Calculated properties

rhombohedral F3 Tl1 [R3̄c] by r2SCAN => volume 15.7 Å³/atom; vs measured: F3 Tl1 (Pnma): volume = 12.40 Å³/atom (diffraction)